β-gallium(III) oxide(110) surface, 6.0 Å film by PBE+D3(BJ) (remark: doubtful: it includes the strain energy of another functional's geometry) => specific surface energy 1.34 J/m²
CuY(110) surface in Pm-3m, 7.3 Å film by PBE (remark: doubtful: it includes the strain energy of another functional's geometry) => specific surface energy 1.11 J/m²
lithium orthoantimonate(100) surface in I4/mmm, 8.3 Å film by LDA => VBM depth below vacuum 6.28 eV
SrBi3, (111) film, about 12 Å thick, with Sn for the outermost Bi by PBE+D3(BJ) (remark: doubtful) => DOS near EF (about ±0.2 eV) 0.534 states/eV per atom
Sr4Zr3SnO12 in P4/m by PBEsol => electron effective mass m* 0.48 m₀
Zr2Ta5C7 in P-1, Hf substituting for Ta (site 1 of 3), 1 in 10 by PBE => DOS near EF (about ±0.4 eV) 0.280 states/eV per atom
α-GeSe in Pnma, sheet, 3 layers by rev-vdW-DF2 (remark: doubtful) => cleavage energy Ecl 0.47 J/m²
Sc4PdPtCd2Zn4 in Cm by PBE (remark: doubtful: it includes the strain energy of another functional's geometry) => formation energy per atom -0.46 eV per atom
NbTiSi4 in F222 by MACE-MPA-0 (machine-learned potential) => formation energy per atom -0.56 eV per atom
MoNbTa4C6 in Cm by PBEsol => DOS near EF (about ±0.4 eV) 0.344 states/eV per atom
HfCoNiSi2 in I-4m2, neutral Si-on-Co antisite, 25-atom cell by PBEsol => average nearest-neighbor outward relaxation at the defect site 0.141 Å, maximum atomic displacement in the host lattice 0.142 Å
boron nitride in P-6m2, atomically thin sheet, 2 layers by HSE06 => calculated lowest direct band-gap energy E_dir 5.926 eV [experimental value: BN (hexagonal (layered), P63/mmc): smallest direct gap 6.42 eV (film, 300 K, photocurrent excitation spectroscopy)]
HAlO2 in Pa-3, P_O defect, 1 in 16 by SevenNet-0 (machine-learned potential) => substitution energy 7.41 eV
ZnMg5O6 in P-6m2 by r2SCAN => unit-cell edge length a 3.478 Å, lattice parameter c 12.62 Å
ordered Ga0.6Al0.4P0.2As0.8 in Cm by PBEsol+D3(BJ) => electron effective mass m* 0.07 m₀
IrSbTe(100) surface in Pca21, 16.0 Å film by PBEsol => ⟨dNN⟩ 2.601 Å, slab thickness between the outermost nuclei 14.38 Å, minimum interatomic distance 2.525 Å